Calculated properties

| Crystal | Symmetry | Case | experiment | Functional | Remark | Result |
|---|---|---|---|---|---|---|
| orthorhombic Nb₃W₂Mo₂ | Fmm2 | (001) plane strained biaxially by +2.25% | - | DFT-PBEsol | - | density of states within about 0.2 eV of the Fermi level 0.641 states/eV per atom; energy relative to the unstrained cell 15.66 meV/atom; mean in-plane stress, positive in tension 7.153 GPa |
| trigonal Rb₂GeF₆ | P-3m1 | - | - | SCAN | - | electron effective mass 0.66 m_e |
| cubic HfTa₂ | Fd-3m | - | - | DFT (LDA) | - | theoretical band gap 0.00 eV |
| tetragonal BaH₂GeO₄ | I-42d | - | - | SevenNet-l3i5 (machine-learned potential) | - | lowest optical phonon at the zone centre (negative if imaginary) -614.4 cm⁻¹ |
| trigonal HgZnS₂ | P3m1 | - | - | DFT-PBEsol | - | elastic constant C13 47.84 GPa; elastic constant C33 127.9 GPa; elastic constant C44 19.85 GPa; Poisson's ratio (Hill average) 0.349; longitudinal speed of sound in a polycrystal 3.947 km/s; transverse speed of sound in a polycrystal 1.902 km/s |
| cubic CaTiO₃ | - | 1.5 GPa | CaTiO3 (Pnma) at ambient pressure: volume 11.17 Å³/atom (diffraction) | DFT-r2SCAN | - | volume 11.4 Å³/atom |
| cuprite-type Ag₂O | Pn-3m | - | density 7.1 g/cm³ (293 to 298 K), a = 4.73 Å (cuprite type) | DFT (LDA) | - | density 7.673 g/cm³; mean distance to the nearest neighbour 2.012 Å; lattice constant a 4.646 Å; mean distance from the Ag site to its 2 nearest neighbours 2.012 Å |
| orthorhombic Fe₃PtPd₄Ni₄ | Pmm2 | under +1.5% shear between [100] and [010] | - | AM05 | - | theoretical band gap 0.00 eV |
| monoclinic InGaAl₂N₄ | Cm | - | - | DFT-PBE | - | volume 12.1 Å³/atom |
| cubic SrSnO₃ | Pm-3m | 20 GPa | SrSnO3 (Pnma) at ambient pressure: volume 13.07 Å³/atom (diffraction) | PET-OMat-S (machine-learned potential) | - | volume 12.5 Å³/atom |
| orthorhombic WMo₃Se₈ | Pmm2 | (010) in-plane biaxial strain of +1.5%, no out-of-plane cell relaxation | - | r2SCAN+rVV10 | - | hole mass (harmonic mean over directions) 0.853 m_e |
| orthorhombic Ag₂CuSn | Pmm2 | - | - | PW91 | - | density of states within about 0.2 eV of the Fermi level 0.273 states/eV per atom |
| tetragonal W₂MnB₂ | P4/mbm | - | - | DFT-PBEsol | - | density of states within about 0.2 eV of the Fermi level 0.482 states/eV per atom; spin polarisation near the Fermi level 11.38 %; largest spin moment on one atom 1.766 μB |
| Bi₂S₃ | - | two-dimensional crystal | - | PBE+D3 | - | theoretical band gap 1.13 eV |
| tetragonal Ca₃Zr₂S₄Te₃ | I4mm | - | - | DFT-PBE | - | formation energy -1.28 eV/atom |
| orthorhombic SnSiO₄ | Cmmm | in the unit cell of SnGeO₄ | - | HSEsol | - | theoretical band gap 2.90 eV |
| emplectite CuBiS₂ | - | (001) plane strained biaxially by +3.6% | - | DFT-PBE | - | longest distance from S to its first shell of neighbours 2.620 Å |
| monoclinic Ti₄Si₃Ge | P2/m | - | - | DFT-PBEsol | - | lattice constant a 4.284 Å; lattice constant b 3.614 Å; lattice constant c 7.539 Å; density 4.966 g/cm³; mean distance to the nearest neighbour 2.599 Å; β of the conventional cell 93.84 ° |
| trigonal W₄Se₇Te | P3m1 | (0001) plane strained biaxially by -1.5% | - | PBE0@PBE | - | theoretical band gap 1.78 eV |
| cubic perovskite MgSnO₃ | - | - | - | DFT-PBEsol | - | density 5.028 g/cm³; mean distance to the nearest neighbour 2.155 Å; lattice constant a 3.981 Å; mean distance from the Mg site to its 12 nearest neighbours 2.815 Å |
| LaRhSi3 | I4mm | - | - | DFT-r2SCAN | without LO-TO splitting | highest zone-center phonon 361 cm-1 |
| GeSSe | - | two-dimensional crystal | - | DFT-r2SCAN | doubtful | ionization potential 5.98 eV |
| orthorhombic Sr₂GaMnO₅F | Pmmm | - | - | PW91+U | not the ground state | magnetic moment 0.31 μB/atom |
| CdZnTe2 | R3m | -2.4% biaxial strain in the (0001) plane | - | DFT-PBE | - | lattice constant a 4.411 Å; lattice constant c 22.63 Å; density 5.657 g/cm³; mean distance to the nearest neighbour 2.706 Å; shortest distance from Cd to its first shell of neighbours 2.800 Å; longest distance from Cd to its first shell of neighbours 2.844 Å |
| trigonal V₂Mo₄TlO₁₇ | P-3m1 | - | - | PBE+U | - | largest spin moment on one atom 0.530 μB |
| rhombohedral Ru₄GeSi₃ | R3 | - | - | DFT-PBEsol | - | lattice constant a 6.659 Å; lattice constant c 8.259 Å; density 8.814 g/cm³; mean distance to the nearest neighbour 2.398 Å; shortest distance from Si to its first shell of neighbours 2.389 Å; longest distance from Si to its first shell of neighbours 2.969 Å |
| CrPS4 | C2/m | -2.25% biaxial strain in the (001) plane, other dimensions held | - | DFT-r2SCAN | - | magnetic moment 0.50 μB/atom |
| bcc Ta | - | - | volume 18.01 Å³/atom (diffraction) | LAK | - | volume 19.0 Å³/atom |
| trigonal W₂Ti₂C₃Si | P-3m1 | under +3.6% shear between [11-20] and [1-100] | - | DFT-r2SCAN | - | mean distance to the nearest neighbour 2.178 Å; shortest distance from Si to its first shell of neighbours 2.573 Å; longest distance from Si to its first shell of neighbours 2.673 Å |
| PbCd2Se3 | P-3m1 | - | - | DFT-PBE | - | elastic constant C44 27.27 GPa; Poisson's ratio (Hill average) 0.307; longitudinal speed of sound in a polycrystal 3.498 km/s; transverse speed of sound in a polycrystal 1.847 km/s; elastic Debye temperature 208.4 K |
| orthorhombic ZrTi₃Si₄ | Pmm2 | - | - | SevenNet-l3i5 (machine-learned potential) | doubtful: it relaxed to a cell whose proportions differ from the given one's by over 8% | lowest optical phonon at the zone centre (negative if imaginary) 43.07 cm⁻¹ |
| orthorhombic ZnTiO₃ | Pna2₁ | (001) in-plane biaxial strain of +3%, no out-of-plane cell relaxation | unstrained ZnTiO3 (R-3): band gap 3.06 eV | HSEsol | - | theoretical band gap 4.41 eV |